r²SCAN predicts that Li2PbMgO4 (Pmn21) has a calculated smallest valence-to-conduction band separation at the same k-point of 1.87 eV.

HSE predicts that orthorhombic In<sub>2</sub>SiO<sub>5</sub> (Pnnm) has a calculated smallest valence-to-conduction band separation at the same k-point of 4.03 eV, a density of 4.90 g/cm³ and an energy relative to competing phases of 52 meV atom⁻¹.

HSE predicts that K2Zn6O7 (P42/mnm) has a calculated smallest valence-to-conduction band separation at the same k-point of 2.54 eV.

In experiments on LiMgVO4 (Cmcm), the band gap is 3.43 eV (powder, UV-Vis diffuse reflectance). HSE gives orthorhombic LiMgVO<sub>4</sub> (Cmcm) a calculated smallest valence-to-conduction band separation at the same k-point of 5.20 eV.

In the lab, AgCd2GaS4 (orthorhombic) shows a density of 4.7557 g/cm³ (from X-ray cell). In the lab, AgCd2GaS4 (Pmn21) shows a band gap of 2.28 eV (single crystal, 297 K, optical absorption edge). HSE gives AgCd2GaS4 (I-42m) a calculated smallest valence-to-conduction band separation at the same k-point of 2.09 eV, a calculated band gap in the presence of spin-orbit coupling of 2.09 eV, a density of 4.66 g/cm³ and an energy relative to competing phases of 0 meV atom⁻¹.

HSE predicts that Sb2TeSe2 (R-3m) has a calculated smallest valence-to-conduction band separation at the same k-point of 0.76 eV.

HSE gives Mg2GeSiAs4 (I-4) a calculated smallest valence-to-conduction band separation at the same k-point of 1.86 eV.

HSE gives tetragonal Zn<sub>4</sub>BeS<sub>5</sub> (I-4m2) a calculated smallest valence-to-conduction band separation at the same k-point of 3.80 eV.

HSE gives LaSeBr (P21/c) a calculated smallest valence-to-conduction band separation at the same k-point of 3.27 eV.

HSE gives kesterite Ag<sub>2</sub>FeSnS<sub>4</sub> a calculated smallest valence-to-conduction band separation at the same k-point of 1.68 eV.

r2SCAN+rVV10 predicts that wurtzite-derived Zn<sub>3</sub>WN<sub>4</sub> has a calculated smallest valence-to-conduction band separation at the same k-point of 3.19 eV.

r2SCAN+U predicts that trigonal KNiIO<sub>6</sub> (potassium nickel(IV) periodate) (P312) has a calculated smallest valence-to-conduction band separation at the same k-point of 2.02 eV and a calculated band gap in the presence of spin-orbit coupling of 1.99 eV.

HSE gives monoclinic Ba<sub>3</sub>SeO<sub>6</sub> (C2/m) a calculated smallest valence-to-conduction band separation at the same k-point of 4.62 eV.

r2SCANh gives rhombohedral Sr<sub>6</sub>CaHf(BO<sub>3</sub>)<sub>6</sub> (R-3) a calculated smallest valence-to-conduction band separation at the same k-point of 6.27 eV, a density of 4.50 g/cm³ and an energy relative to competing phases of -4 meV atom⁻¹.

HSE gives Li4PbO4 (Cmcm) a calculated smallest valence-to-conduction band separation at the same k-point of 3.00 eV.

HSE06+D3 predicts that orthorhombic YInTe<sub>3</sub> (Cmc2<sub>1</sub>) has a calculated smallest valence-to-conduction band separation at the same k-point of 1.19 eV, a density of 6.01 g/cm³ and an energy relative to competing phases of 103 meV atom⁻¹.